Ag2ZnTiTe4 (space group I-4) by HSE06 hybrid DFT => theoretical lowest direct bandgap 1.697 eV
In4AlP5 (space group R3m) by evGW@r²SCAN => theoretical lowest direct bandgap 1.868 eV [lab value: Al0.2In0.8P (P63mc): band gap = 1.8 eV (nanostructure, 300 K, broad cathodoluminescence peak assigned to the shell)]
MgZn2Ga2O6 (space group R3m) by r2SCAN meta-GGA => theoretical lowest direct bandgap 2.009 eV
Sb2S2Se (space group R-3m), -2.25% biaxial strain in the (0001) plane, other dimensions held by optB86b-vdW => theoretical lowest direct bandgap 0.266 eV [lab value: Sb2S2Se (alloy, Pnma): band gap = 1.42 eV (film, optical transmission)]
CsBaHgSb (space group F-43m, No. 216) by DFT-LDA => theoretical lowest direct bandgap 0.998 eV
LiThNTe (space group R-3m, No. 166) by r2SCAN meta-GGA => theoretical lowest direct bandgap 1.538 eV
Mg2Si2P3Sb (space group C2) by r2SCAN meta-GGA => theoretical lowest direct bandgap 1.289 eV
RbNaZnO2 (space group C2/c, No. 15) by r²SCAN+D3(BJ) => theoretical lowest direct bandgap 2.503 eV
MgZrN2 (space group R-3m, No. 166) by PBEsol0 => theoretical lowest direct bandgap 3.815 eV
Be2PAt (space group I-42d) by N12-SX => theoretical lowest direct bandgap 2.168 eV
GaAl3P3As (space group Pm) by r2SCAN meta-GGA => theoretical lowest direct bandgap 1.873 eV
Al7N2P5 (space group R3m, No. 160), lattice parameters set to Ga7N2P5 values by OFR2 => theoretical lowest direct bandgap 0.375 eV
SrCO3 (space group Imm2, No. 44), lattice parameters set to BaCO3 values by r²SCAN+D3(BJ) => theoretical lowest direct bandgap 4.745 eV
SrMgZn2F8 (space group Cmmm, No. 65) by GLLB-SC => theoretical lowest direct bandgap 8.887 eV
Be4CdS5 (space group I-4m2) by HSE06 hybrid DFT => theoretical lowest direct bandgap 3.843 eV, hole effective mass m_h* harmonically averaged over directions 0.626 m_0
ScCd3AlO6 (space group R3m, No. 160), lattice parameters set to ScZn3AlO6 values by HSE06 hybrid DFT => theoretical lowest direct bandgap 2.543 eV
MgInAlO4 (space group R3m), +3% uniaxial strain along [0001], other dimensions held by HSE06 hybrid DFT => theoretical lowest direct bandgap 4.308 eV
RbN3 (space group R-3m) by mBEEF => theoretical lowest direct bandgap 4.332 eV
HfSiC2 (space group P63mc, No. 186) by DD-r²SCANH => theoretical lowest direct bandgap 1.862 eV
ScCuSe2 (space group R-3m) by DFT (PBEsol) => theoretical lowest direct bandgap 1.430 eV
KCs2BP2 (space group I4/mmm, No. 139) by DFT-LDA => theoretical lowest direct bandgap 0.821 eV
In2Al2NP3 (space group Amm2, No. 38), (001) in-plane biaxial strain of -4.5%, no out-of-plane cell relaxation by HISS => theoretical lowest direct bandgap 0.455 eV, elastic strain energy 60.05 meV/atom, average of the two in-plane principal stresses (tension taken as positive) -11.98 GPa
ordered Sc0.5In0.5N (space group P-4m2, No. 115), uniaxial strain ∥ [001]: -1.5% by sX-LDA => theoretical lowest direct bandgap 2.507 eV
CsRbSn2O3 (space group R-3m, No. 166), P = 4.5 GPa by HSE06 hybrid DFT => theoretical lowest direct bandgap 1.348 eV
alpha-rhombohedral B, +2.4% isotropic strain within the (0001) plane by r²SCAN+D4 => theoretical lowest direct bandgap 2.508 eV [lab value: B (amorphous): smallest direct gap = 1.38 eV (film, from spectral dependence of imaginary permittivity, optical constants)]
full-Heusler Ba2AuSb, +3% isotropic strain within the (001) plane by HSE06 hybrid DFT => theoretical lowest direct bandgap 1.340 eV
GeSi5 (space group Imm2) by HSE03 => theoretical lowest direct bandgap 1.466 eV
Li2TlGaTe4 (space group I-4) by GW (G₀W₀@PBEsol) => theoretical lowest direct bandgap 1.799 eV
NaAlTe2 (space group P-4m2, No. 115) by HSE06 hybrid DFT => theoretical lowest direct bandgap 2.025 eV
Cd2PbSTe2 (space group P3m1) by HSE06 hybrid DFT => theoretical lowest direct bandgap 1.054 eV
CuAlCOCl4 (space group P-1, No. 2), uniaxial strain ∥ [100]: -1% by r²SCAN+D4 (remark: doubtful: the cell may not be fully relaxed) => theoretical lowest direct bandgap 4.089 eV
SnGe7Si4 (space group P1) by HSE06 hybrid DFT => theoretical lowest direct bandgap 0.922 eV